At the r2SCAN level, ordered In₀.₅Al₀.₅Sb (space group P3m1) (ε_biax = -1.5% in the (0001) plane) (remark: doubtful) shows a conduction-band effective mass of 0.17 mₑ. According to B3LYP, HfTeF₂ (space group P4/mmm) has a calculated Eg of 0.88 eV. At the GFN1-xTB (tight binding) level, Pb₃SeTe₂ (space group C2/m) (Immm-ordered) shows a mean atomic volume of 28.7 Å3/atom. According to PBEsol, NiCu₂ intermetallic (space group Immm) has an E_form of 0.02 eV per atom. According to PBE, the scandium indium gallium oxide Sc₂InGaO₆ (space group P3̄m1) (+1.5% uniaxial strain parallel to [0001]) has a mean atomic volume of 12.7 Å3/atom. At the PET-OMAD-S (machine-learned potential) level, AgSn₂ intermetallic (space group Fm3̄m) shows a second-order elastic constant C11 of 68.93 GPa, a second-order elastic constant C12 of 50.21 GPa and a second-order elastic constant C44 of -5.44 GPa. At the WC level, HfZrO4 (space group Pc) (remark: doubtful: it includes the strain energy of another functional's geometry) shows an E_form of -3.55 eV per atom. At the SevenNet-0 (machine-learned potential) level, PbTi2HfS6 (space group P4/mmm) (remark: doubtful: it relaxed to a cell whose proportions differ from the given one's by over 8%) shows a lowest zone-center optical phonon frequency (negative if imaginary) of -152.7 cm-1. According to CHGNet 0.3.0 (machine-learned potential), InGa₂PAs₂ (space group P3m1) (-2.4% uniaxial strain parallel to [11̄00]) has a mean atomic volume of 24.2 Å3/atom. At the PBEsol level, ordered Cd₀.₇₅Zn₀.₂₅Se (space group P3m1) (+3% uniaxial strain parallel to [112̄0]) shows a mean atomic volume of 26.8 Å3/atom. At the B3LYP level, FeSi-type CoSi shows a calculated Eg of 0.59 eV. According to mBJ, the calcium zinc sulfide Ca₃ZnS₄ (space group Pm3̄m) (remark: doubtful) has a directionally averaged hole effective mass (harmonic mean) of 0.547 mₑ. According to HSE06, B3PSb2 (space group P3m1) has a calculated Eg of 1.05 eV. At the PBEsol level, 24R-SiC (space group R3m) (-0.5% biaxial strain in the (0001) plane) shows a length of lattice vector a of 3.066 Å, a c-axis lattice parameter of 60.51 Å, a theoretical density of 3.245 g cm⁻³, an average nearest-neighbor distance of 1.879 Å, a minimum first-shell coordination distance d_min of Si of 1.879 Å and a maximum first-shell Si–neighbour separation r_max of 1.893 Å. Experimentally, unstrained SiC (27R, R3m) has a = 3.08, c = 68 Å. Experimentally, unstrained SiC (hexagonal, P63mc) has a density of 3.2 g/cm³ (300 K). At the PBEsol level, Ga5AlN6 (space group Cm) (-3.6% biaxial strain in the (001) plane, other dimensions held) shows a strain energy per atom of 44.78 meV/atom and a mean in-plane normal stress in the tension-positive convention of -18.94 GPa. According to PBE, the lithium zirconium oxide Li₈ZrO₆ (space group R3̄) (remark: doubtful: it includes the strain energy of another functional's geometry) has an E_form of -2.18 eV per atom. As measured, it has a formation enthalpy of -3564.8 kJ/mol (298 K). At the PBEsol level, shandite-type Ni3Sn2S2 (space group R-3m) (-1% biaxial strain in the (10-10) plane) shows a calculated Eg of 0.00 eV. When unstrained Ni3Sn2S2 (R-3m) is measured, the band gap is 0 eV (metallic, no gap). At the PBEsol level, MnNi4Co5 (space group P3m1) (+1.5% uniaxial strain along [1-100]) shows a length of lattice vector a of 2.475 Å, a c-axis lattice parameter of 19.80 Å, a theoretical density of 9.334 g cm⁻³, an average nearest-neighbor distance of 2.420 Å, a minimum first-shell coordination distance d_min of Co of 2.370 Å and a maximum first-shell Co–neighbour separation r_max of 2.475 Å. According to MEAM (force field), Mn₃Fe₂Ni intermetallic (space group Pmm2) has a lowest zone-center optical phonon frequency (negative if imaginary) of 73.25 cm-1. According to r2SCAN, Al2SiO5 (space group C2/c) has a relative energy vs. the P1̄ polymorph of 83.47 meV/atom. At the PBEsol level, Li₅PO (space group F4̄3m) shows a calculated direct gap Eg,dir of 0.746 eV. At the r2SCAN level, rock-salt VC (space group Fm-3m) (+1% biaxial strain in the (001) plane) shows a theoretical density of 5.767 g cm⁻³, an average nearest-neighbor distance of 2.065 Å, a minimum first-shell coordination distance d_min of C of 2.065 Å, a maximum first-shell C–neighbour separation r_max of 2.095 Å and a (001) out-of-plane strain of -0.438 %. In the lab, unstrained VC (Fm-3m) shows a density of 5.77 g/cm³ (specific gravity). At the PBEsol level, ThP₂C (space group R3̄m) (at the lattice parameters of ThB₂C) shows a lowest zone-center optical phonon frequency (negative if imaginary) of -500.9 cm-1. At the r2SCAN level, HgBa2Ca2Zn3O8 (space group P4/mmm) shows a mean density of states in a window of roughly ±0.4 eV centred on EF of 0.113 states/eV per atom.